First-principles data

HfSi$_5$N$_8$ (Pm, No. 6)
functional: DFT (PBE)
electron effective mass: 0.94 m₀

Ba$_2$RuVO$_6$ (P4/mmm, No. 123), under uniaxial strain of +1% in the [110] direction
functional: DFT (PBE)
computed band gap: 0.00 eV

HfTiSi$_2$ (Pmc2$_1$, No. 26)
functional: r2SCAN meta-GGA
density of states N(E) averaged over approximately E$_F$ ± 0.2 eV: 0.242 states/eV per atom

NaAg$_4$Sb$_2$ (R$\bar{3}$m, No. 166)
functional: PET-MAD-S 1.6 (machine-learned potential)
formation energy from the elements: -0.10 eV per atom

Ru$_4$GeSi$_3$ (R3, No. 146)
functional: GW (G0W0@PBE)
remark: doubtful: the step to a band edge, which was taken from another method's bands, may not hold here
computed band gap: 0.29 eV

Sc$_5$Cr$_2$C$_7$ (Cmmm, No. 65)
functional: DFT (PBE)
computed E$_{CBM}$ − E$_{VBM}$ over the mesh k-points only (may exceed the true E$_g$, taken as 0 if below 0.1 eV): 0.00 eV

WPt$_6$Al$_6$ (Cm, No. 8)
functional: r2SCAN meta-GGA
density of states N(E) averaged over approximately E$_F$ ± 0.4 eV: 0.369 states/eV per atom

h-BN (P63/mmc), +3% uniaxial strain along [11-20], other dimensions held
functional: r²SCAN+rVV10
computed direct gap E$_g$,dir: 3.972 eV
experimental value: BN (hexagonal (layered), P63/mmc): smallest direct gap = 6.42 eV (film, 300 K, photocurrent excitation spectroscopy)

SrPb2Cr3O9 (Fmm2)
functional: PBE+U
total magnetic moment per atom: 0.00 μB per atom

wurtzite silver bromide (P6$_3$mc, No. 186)
functional: GFN1-xTB (tight binding)
volume: 31.6 Å³ per atom
experimental value: AgBr (Fm-3m): volume = 24.07 Å³/atom (diffraction)

K$_5$CuSe$_3$ (P$\bar{6}$2m, No. 189), under biaxial strain of +1.5% in the (0001) plane
functional: DFT (PBEsol)
E$_{strained}$ − E$_{unstrained}$: 2.173 meV atom⁻¹
average in-plane stress (tensile positive): 0.688 GPa

WMoO6 (P21)
functional: DFT (PBE)
m$_h$* (harmonic average over directions): 1.683 m₀